crystal  space group  case  method  remark  result  experimental value
Ag1 Na1 Nb6 O16  C2  -  r²SCAN+D3(BJ)-ATM  -  ε∞ (isotropic average) 5.405; isotropically averaged refractive index n(λ → ∞) 2.325  -
Nb  Im-3m  ε_[001] = +0.75%, uniaxial  BLYP  -  cell volume per atom 18.8 Å³ per atom  unstrained Nb (Im-3m): volume = 17.98 Å³/atom (diffraction)
Cd3 Mg1 S3 Se1  P3m1  external pressure of 4 GPa  DFT (PBEsol)  without LO-TO splitting  top zone-centre optical mode 355 cm^-1  -
Cd3 Hg2 S4 Se1  R3m  -  DFT (PBEsol)  -  cell volume per atom 25.6 Å³ per atom  -
Na3 O6 Sc1 Y2  C2/m  -  r²SCAN+D3(BJ)  doubtful  electron effective mass 1.04 m_e  -
ZrRh2Cu  P4/mmm  -  PET-OMat-S (machine-learned potential)  -  polycrystalline shear modulus in the Voigt-Reuss-Hill approximation 73.90 GPa; VRH Young's modulus 194.5 GPa; second-order elastic constant C11 240.1 GPa; second-order elastic constant C12 131.2 GPa; second-order elastic constant C13 151.9 GPa; second-order elastic constant C33 238.6 GPa  -
TiRhCu  C2/c  +4.5% biaxial strain in the (010) plane  HSE06 hybrid DFT  -  lowest Γ-point phonon frequency excluding acoustic modes (imaginary reported as negative) 35.39 cm^-1  -
RbCsTl2BrCl3  Pm  -  DFT (PBEsol)  -  polycrystalline shear modulus in the Voigt-Reuss-Hill approximation 7.24 GPa; VRH Young's modulus 19.21 GPa; ν_VRH 0.326; longitudinal sound speed in the polycrystalline material 2.444 km/s; polycrystalline shear wave velocity 1.241 km/s  -
F2 Hf1 O6 P2  P-3m1  -  DFT (PBEsol)  doubtful  electron effective mass 0.93 m_e  -
Ga1 O4 Sb1  C2/m  -  r2SCAN meta-GGA  -  computed energy gap 2.22 eV  -
Mg4 S1 Se3  Pm-3m  -  r2SCAN meta-GGA  without LO-TO splitting  top zone-centre optical mode 238 cm^-1  -
C2ClNO  P-1  at 1.5 GPa  DD-RSH-CAM  -  computed minimum direct band gap 7.119 eV  -
Fe1 Nb3 Rh2  P4/mmm  -  PET-OMat-S (machine-learned potential)  -  lowest Γ-point phonon frequency excluding acoustic modes (imaginary reported as negative) 70.91 cm^-1  -
N1 V2 Zn1  R-3m  -  r2SCAN meta-GGA  -  mass per unit volume 6.538 g cm⁻³; average nearest-neighbor distance 2.161 Å; unit cell dimension a 2.861 Å; unit-cell parameter c 19.48 Å; mean bond length between the V site and its 3 nearest neighbours 1.974 Å  -
Ag2 Ti1 Zn1  I4/mmm  -  PET-OMAD-S (machine-learned potential)  without LO-TO splitting  top zone-centre optical mode 216 cm^-1  -
Ge4 S3 Se2 Sn2 Te1  Cm  -  MACE-MPA-0 (machine-learned potential)  -  cell volume per atom 24.7 Å³ per atom  -
Cl3 Na1 Zn1  R-3  lattice parameters set to NaMnCl3 values  r2SCAN meta-GGA  -  computed minimum direct band gap 4.762 eV  -
Cl6 K1 V1  F-43m  -  r2SCAN meta-GGA  -  formation energy from the elements -1.46 eV per atom  -
Ga1 Ni1 Y2  P4/mmm  -  r2SCAN meta-GGA  -  formation energy from the elements -0.50 eV per atom  -
chalcopyrite AgGaS2  I-42d  -3% (110) biaxial strain  DD-r²SCANH  -  computed minimum direct band gap 2.701 eV  unstrained AgGaS2 (chalcopyrite, I-42d): band gap = 2.69 eV (300 K, direct)
Ag3 As2 O8 Sc1  C2/m  external pressure of 6 GPa  r2SCAN meta-GGA  -  cell volume per atom 12.7 Å³ per atom  -
BaPdAgGa  R3m  -  HSE12s  without LO-TO splitting  top zone-centre optical mode 162 cm^-1  -
Be1 Cd2 Te3  P3m1  -  DFT (PBEsol)  -  formation energy from the elements -0.29 eV per atom  -
Mo1 Re1 V2  F-43m  lattice parameters set to V2MoCr values  HSE06 hybrid DFT  -  DOS near EF (about ±0.2 eV) 0.341 states/eV per atom; average Fermi velocity 7.939 10⁵ m/s  -